Computed values

1. LaPd$_2$ [Fd-3m]: v2-sregTM calculated energy band gap 0.00 eV
2. Cs$_2$H$_2$SSe [P-1], ordered P-1 structure with 0% unlike-atom pairs: HSE06 hybrid DFT (remark: doubtful: the cells may differ in a second way, such as a distortion that only some of them made, so their differences needn't come from the stated change) calculated energy band gap 3.99 eV
3. ReCo3 [P63/mmc]: PBEsol+DMFT calculated energy band gap 0.00 eV
4. lead hafnate [Ima2], shear strain of +3% between the [001] and [010] directions: PBE0 calculated energy band gap 3.86 eV; vs measured: unstrained PbHfO3 (perovskite, Pbam): band gap = 3.4 eV (optical measurement)